Compound  Space group  Case  expt.  Method  Result
tetragonal SrTa2Ir2  I4/mmm, no. 139  -  -  RPA on RPBE's orbitals, for r2SCAN's lowest face  RPA surface energy 1.51 J/m²
hexagonal LuMn6Ge6  P6/mmm, no. 191  -  -  r²SCAN  calculated VBM–CBM gap 0.0 eV
GdNi3AlB  P6/mmm  -  -  r²SCAN  magnetization M 1.3 μB per atom
monoclinic TeSe2  C2, no. 5  -  -  r2SCAN+rVV10  formation energy from the elements 0.0 eV per atom
rhombohedral BaNi2(AsO4)2  R-3, no. 148  -  -  r²SCAN  magnetization M 0.0 μB per atom
monoclinic Cu2MnTe3  P2_1/m, no. 11  -  -  r2SCAN+rVV10  volumetric mass density 6.67 g/cm³; energy above the lowest-energy combination of other phases 15 meV atom⁻¹; cohesion energy 3.44 eV per atom; DOS(E_F) 0.37 per eV per atom
orthorhombic TaGe  Immm, no. 71  -  -  r²SCAN  formation energy from the elements -0.2 eV per atom
orthorhombic Nb4AgC2  Cmcm, no. 63  -  -  r²SCAN  volumetric mass density 8.25 g/cm³; cohesion energy 6.59 eV per atom; DOS(E_F) 0.403 per eV per atom
NiAs-type titanium arsenide  P6_3/mmc, no. 194  (10-11) surface plane  -  GGA-PBEsol  γ_surf 1.6 J/m²
rhombohedral Ga7Te10  R32, no. 155  temperature: 300  -  Boltzmann equation in r2SCAN  mean κ_lat at T = 300 K obtained by solving the phonon Boltzmann equation with r2SCAN force constants 1.39 W m-1 K-1; lowest directional κ_L at 300 K (r2SCAN, phonon BTE) 1.17 W m-1 K-1; lattice thermal conductivity anisotropy ratio κ_max/κ_min at 300 K (BTE, r2SCAN) 1.59; mean relative phonon linewidth at 300 K (BTE, r2SCAN) 1.06 %; fraction of the phonon thermal conductivity carried by interband tunneling at 300 K (r2SCAN BTE) 6.43 %
MgO  Fm-3m  Tl on Mg's site  -  r2SCAN, against HSE06's band edges  depth of the donor charge transition level from the CBM 2.23 eV; acceptor ionisation energy (E_A − E_V) 4.62 eV; depth of the defect's deepest level from the nearer band edge 2.23 eV
orthorhombic KCuZrS3  Cmcm, no. 63  -  optical gap 1.4 eV (at an unstated temperature, by diffuse reflectance, on a powder)  DD-RSH-CAM with spin-orbit coupling  calculated VBM–CBM gap 1.9 eV